Al₂GaP₃ (space group I4̄m2, No. 119), +1.6% axial strain in the [001] direction / DFT-PBEsol / computed bandgap energy: 1.4 eV
Br₂Sr (space group Fm3̄m, No. 225), with the lattice vectors of SrCl₂ / PBE0@PBE / computed bandgap energy: 6.1 eV
rock-salt ILi / DFT-HSE06 / computed bandgap energy: 5.3 eV; vs experimental value: band gap = 6.0 eV
Li3In2 (space group R-3m), +1.5% shear strain between [1-100] and [0001] / DFT-PBEsol / computed bandgap energy: 0.0 eV
antifluorite K₂Se / DFT-HSE06 / computed bandgap energy: 3.1 eV
antifluorite Li₂Te / DFT-HSE06 / computed bandgap energy: 3.8 eV
rock-salt PbTe (space group Fm3̄m, No. 225) / PBE0 / computed bandgap energy: 1.6 eV; vs experimental value: band gap = 0.29 eV (NaCl type, at L)
Pt (space group Fm3̄m, No. 225), +1.5% (001) biaxial strain / DFT-PBE / computed bandgap energy: 0.0 eV; vs experimental value: unstrained Pt (Fm-3m): band gap = 0 eV (a metal, no gap)
LuPdSb (space group F4̄3m, No. 216), with the lattice vectors of LuNiSb / DFT-HSE06 / computed bandgap energy: 0.5 eV
GaSb-I, (001) biaxial strain, ε∥ = +2.4%, ε⊥ = 0 / DFT-PBEsol / computed bandgap energy: 0.0 eV; vs experimental value: unstrained GaSb (zinc blende, F-43m): band gap = 0.73 eV (300 K, direct)
hexagonal CdTe / GLLB-SC / computed bandgap energy: 1.5 eV; vs experimental value: CdTe (P63mc): band gap = 1.47 eV (film, UV-Vis absorption)
wurtzite BP (space group P63mc) / DFT (LDA) / computed bandgap energy: 0.8 eV; vs experimental value: BP (F-43m): band gap = 2.0 eV (300 K)
antifluorite Cl₆K₂Pt (space group Fm3̄m, No. 225) / DFT-PBEsol / computed bandgap energy: 1.7 eV
cassiterite (O₂Sn), -1.6% (001) biaxial strain / HSE06@PBE / computed bandgap energy: 2.9 eV; vs experimental value: unstrained O2Sn (tetragonal, P42/mnm): band gap = 3.6 eV
F₂Pb (space group Fm3̄m, No. 225) / DFT-r2SCAN / computed bandgap energy: 4.9 eV; vs experimental value: band gap = 5.0 eV (CaF2 type, approximate)
zinc-blende GeSi, -0.5% (001) biaxial strain / PBE0 / computed bandgap energy: 1.7 eV; vs experimental value: Si0.5Ge0.5 (alloy, amorphous): optical gap = 1.45 eV (film, hydrogenated a-Si,Ge:H, about 50 at.% Ge, glow discharge, Tauc plot)
rock-salt CaSe, +1% axial strain in the [001] direction / DFT-HSE06 / computed bandgap energy: 3.0 eV; vs experimental value: unstrained CaSe (Fm-3m): band gap = 3.85 eV
GaN₂Y (space group I4̄2d, No. 122) / DFT (LDA) / computed bandgap energy: 2.4 eV
Li3As (space group Fm-3m) / GW (G0W0@PBE) / computed bandgap energy: 1.9 eV
Rb₂Te (space group Fm3̄m, No. 225), with the lattice vectors of Rb₂Se / DFT-PBE / computed bandgap energy: 2.2 eV; vs experimental value: unstrained Rb2Te (phase not stated): band gap = 3.3 eV
3R-Se₂W / DFT (LDA) / computed bandgap energy: 1.0 eV; vs experimental value: Se2W (2H): band gap = 1.2 eV (indirect, bulk, approximate)
AsIn₂P (space group P4̄m2, No. 115) / HSEsol / computed bandgap energy: 0.8 eV
zinc-blende GaP (space group F4̄3m, No. 216), -1.5% (001) biaxial strain / GW (G0W0@PBE) / computed bandgap energy: 1.9 eV; vs experimental value: unstrained GaP (zinc-blende, F-43m): band gap = 2.3 eV (indirect)
Ca₂N₂Zn (space group I4/mmm, No. 139) / GW (G0W0@PBE) / computed bandgap energy: 1.5 eV; vs experimental value: band gap = 1.6 eV (crystalline Ca2N2Zn, powder)
AlN₂Sc (space group P4̄m2, No. 115), -1% (001) biaxial strain / HSE03 / computed bandgap energy: 3.2 eV
xenotime O₄PY / HSE06@PBE / computed bandgap energy: 8.1 eV; vs experimental value: band gap = 8.1 eV
Al3BP4 (space group P-43m) / DFT-PBE / computed bandgap energy: 1.0 eV
Ga₂InN₃ (space group P3m1, No. 156) / DFT (LDA) / computed bandgap energy: 0.6 eV
AlGaN₂ (space group R3m, No. 160), -0.8% (0001) biaxial strain / PBE0@PBE / computed bandgap energy: 4.7 eV
Zn2SeTe (space group P-4m2), -2.4% biaxial strain in the (001) plane / r2SCAN+D4 / computed bandgap energy: 1.5 eV; vs experimental value: unstrained ZnSe0.5Te0.5 (alloy, F-43m): band gap = 2.12 eV
Ge₃Si (space group P3m1, No. 156) / AM05 (remark: doubtful: the gap is so narrow that the bands may be crossed or inverted) / computed bandgap energy: 0.0 eV
villiaumite (FNa) / DFT-PBEsol / computed bandgap energy: 6.2 eV; vs experimental value: band gap = 11.5 eV